First-principles data

Ti4C3N (Pm-3m), neutral C interstitial, 32-atom cell by r²SCAN → near-Fermi-level density of states (DOS, window half-width ≈ 0.4 eV) 0.248 states/eV per atom
FeCoB2 (Pmn21) by PET-OMat-S (machine-learned potential) → arithmetic mean of the Voigt and Reuss shear moduli 139.8 GPa, Young's modulus E in the Hill approximation 358.7 GPa
WMo2ReS8 (Pmm2, orthorhombic) by PBE+D3(BJ) → unit cell dimension a 3.137 Å, lattice parameter b 12.07 Å, unit cell dimension c 5.456 Å
InGaAl2P4 (R3m, rhombohedral), cadmium substitutional on aluminum (site 1 of 2), 1 in 8 by GGA-PBEsol → theoretical widest DOS gap near the Fermi level EF 1.090 eV, theoretical occupied-unoccupied gap 0.000 eV
SnGeS2, aluminum substitutional on tin in a sheet, 25% Al by GGA-PBE → theoretical widest DOS gap near the Fermi level EF 0.412 eV, theoretical occupied-unoccupied gap 0.295 eV
sulvanite-type Cu3TaS4, cobalt substitutional on copper, 1 in 12 by GGA-PBEsol → total spin magnetic moment of the cell 2 μB, highest spin moment of any atom 1.553 μB
Al2AsP (P-4m2) by PBEsol+D3(BJ) → volume 21.1 Å^3/atom
NiSi, (010) thin film, about 10 Å thick, with Pt for the outermost Ni by AM05 → near-Fermi-level density of states (DOS, window half-width ≈ 0.2 eV) 0.288 states/eV per atom
Sn2Ge2C (Cm, monoclinic), (010) slab, 5.9 Å film by PBEsol+D3(BJ) → ionization potential 4.35 eV
NaLiSiH6 (F-43m, cubic), (110) slab, 5.0 Å film by GGA-PBE → ionization potential 4.94 eV
MgTe (P6422, hexagonal), (10-10) slab, 10.3 Å film by HSE06@PBE → theoretical minimum direct band gap 2.702 eV; vs measured: bulk MgTe (F-43m): band gap 3.6 eV
TiO2 (anatase) by r²SCAN → arithmetic mean of the Voigt and Reuss shear moduli 61.95 GPa, Young's modulus E in the Hill approximation 168.4 GPa, C11 365.0 GPa, C12 158.5 GPa, C13 153.4 GPa, C33 210.6 GPa; vs measured: TiO2 (rutile, P42/mnm): shear modulus 115 GPa (isotropic average), Young's modulus 290 GPa